Q: What does r²SCAN give for InGaAl2N4 (P-4m2)?
A: The elastic stiffness constant C33 is 259.1 GPa, the elastic stiffness constant C44 is 136.7 GPa, the Poisson's ratio ν_H in the Hill approximation is 0.275, the Vickers hardness H_V from an empirical formula is 15.02 GPa, the longitudinal wave velocity of the polycrystalline aggregate is 7.875 km/s and the transverse elastic wave velocity in the polycrystal is 4.387 km/s.

Task: estimate the PBE0@PBE result for Cd1 O8 W2 Zn1 (P2, no. 3) (+1.2% [100] uniaxial strain).
Answer: calculated minimum direct energy gap 5.490 eV

Q: What does r²SCAN give for Ba1 O3 Ta1 (Pm-3m, no. 221) ((111) plane strained biaxially by +2%)?
A: The lattice parameter a is 4.127 Å, the mass density is 8.662 g cm⁻³, the mean nearest-neighbour (NN) spacing is 2.227 Å, the shortest bond length from Ta to its first coordination sphere is 2.063 Å, the longest Ta bond length in the first coordination shell is 2.063 Å and the strain perpendicular to the (111) plane is -1.768 %.

Task: estimate the r²SCAN result for C1 N3 V4 (Cmmm, no. 65).
Answer: heat of formation -1.03 eV per atom

Q: What does SevenNet-0 (machine-learned potential) give for Ce2 O8 Si1 Sn1 (I-4m2, no. 119) ((110) plane strained biaxially by -2%)?
A: The frequency of the lowest Γ-point optical mode (negative values denote imaginary frequencies) is 75.51 cm-1.

Task: estimate the GGA-PBE result for Au3 Bi2 Pt1 Sn2 (P3m1, no. 156) (pressurized to 1 GPa).
Answer: dilatation ΔV/V -1.220 %

Q: What does r²SCAN give for Hg3 S2 Se1 (Cm, no. 8) (remark: doubtful)?
A: The heat of formation is -0.20 eV per atom.

Q: What does PET-OMAD-S (machine-learned potential) give for C1 N4 Nb2 Ti3 (R3m, no. 160) (uniaxial ε_[0001] = +2%, ε_⊥ = 0)?
A: The E_strain is 5.061 meV per atom and the uniaxial stress (tension positive) is 8.058 GPa.

Task: estimate the GGA-PBE result for ordered In₀.₅Ga₀.₅P (Pmc2₁, no. 26) (ordering with Pm symmetry, 67% of pairs unlike).
Answer: cell volume per atom 23.5 A^3/atom

Task: estimate the r²SCAN result for S1 Se2 Zn3 (Cmc2₁, no. 36).
Answer: heat of formation -0.88 eV per atom

Task: estimate the PET-OMAD-S (machine-learned potential) result for Ge1 Mg2 N4 Si1 (Pc, no. 7).
Answer: bulk modulus 162 GPa

Q: What does PET-OMAD-S+D3(BJ) (machine-learned potential) give for MgSnO2 (Imma) (-1.2% uniaxial strain along [010])?
A: The E_strain is 1.458 meV per atom and the uniaxial stress (tension positive) is -2.551 GPa.

Q: What does GGA-PBEsol give for an ultrathin sheet of Bi2 Sb2 Se1 Te5 (+3% uniaxial strain along the shortest lattice vector, other dimensions fixed)?
A: The E_strain is 4.904 meV per atom and the uniaxial stress (tension positive) is 1.744 N/m.

Q: What does DFT-LDA give for Hf1 Nb2 Si4 Ti1 (Pm, no. 6) ((100) plane strained biaxially by +1.5%)?
A: The calculated bandgap energy is 0.00 eV.

Task: estimate the MACE-MPA-0+D3(BJ) (machine-learned potential) result for As2 Ga6 P3 Sb1 (P1, no. 1).
Answer: cell volume per atom 22.3 A^3/atom

Q: What does GGA-PBE give for C2 Hf1 Sn1 (P3m1, no. 156)?
A: The heat of formation is 0.18 eV per atom.

Q: What does GGA-PBEsol give for an ultrathin sheet of S1 Se1 Ti1 (at the lattice parameters of SnSSe) (remark: doubtful)?
A: The IP is 5.69 eV.

Task: estimate the SevenNet-0 (machine-learned potential) result for KTl2Bi (Fm-3m).
Answer: frequency of the lowest Γ-point optical mode (negative values denote imaginary frequencies) 45.39 cm-1

Q: What does GGA-PBE give for a sheet of Hf4PtS8TeSe (+1.5% biaxial strain in its plane)?
A: The E_strain is 4.150 meV per atom and the mean normal membrane stress (tension positive) is 1.123 N/m.

Task: estimate the DFT-LDA result for Fe2 Ga1 P1 Pr1 (I4mm, no. 107) (remark: doubtful).
Answer: density of states within about 0.2 eV of the Fermi energy 0.697 states/eV per atom

Q: What does DFT-LDA give for Si2 W1 Zr1 (Pmc2₁, no. 26)?
A: The density of states within about 0.2 eV of the Fermi energy is 0.687 states/eV per atom.

Q: What does TPSS give for an ultrathin sheet of Bi1 Sb1 Te3?
A: The hole effective mass m_h* harmonically averaged over directions is 0.739 mₑ.

Q: What does PET-OMAD-S (machine-learned potential) give for O5 Sb1 Ta1 (I4mm, no. 107) (pressurized to 7.5 GPa)?
A: The cell volume per atom is 17.3 A^3/atom.

Q: What does HSE03 give for Cs2MoCl6 (Fm-3m)?
A: The maximum local spin moment is 1.778 μB.

Q: What does SCAN give for Hf1 N3 W2 (P2/m, no. 10)?
A: The density of states within about 0.4 eV of the Fermi energy is 0.493 states/eV per atom.

Task: estimate the spline MEAM (force field) result for hexagonal diamond Si (P63/mmc) (-1% biaxial strain in the (10-10) plane).
Answer: frequency of the lowest Γ-point optical mode (negative values denote imaginary frequencies) 139.5 cm-1

Task: estimate the SCAN result for Cu1 O6 Sb1 Sr2 (Fm-3m, no. 225).
Answer: density of states within about 0.2 eV of the Fermi energy 0.175 states/eV per atom, spin polarization near the Fermi level -59.67 % and maximum local spin moment 1.037 μB

Task: estimate the HSE06@PBE result for tetragonal potassium niobium oxide ((001) plane strained biaxially by -1.6%).
Answer: calculated bandgap energy 3.61 eV

Q: What does MACE-MPA-0 (machine-learned potential) give for delta′-NbN (P63/mmc) (started as P63/mmc (form 2))?
A: The cell volume per atom is 10.9 A^3/atom.
Measurements on it find a volume of 10.55 Å³/atom (diffraction).

Task: estimate the r²SCAN result for ordered Ga₀.₆Al₀.₄Sb (Imm2, no. 44).
Answer: heat of formation -0.24 eV per atom

Task: estimate the GGA-PBE result for Hf3ZrO8 (P-42m) (+2.4% biaxial strain in the (001) plane).
Answer: cell volume per atom 11.8 A^3/atom

Task: estimate the PET-OMAD-S (machine-learned potential) result for an ultrathin sheet of lead monoxide (PbO) (uniaxially strained in-plane by +2.4%, normal to a shortest lattice vector).
Answer: E_strain 0.919 meV per atom and uniaxial stress (tension positive) 0.368 N/m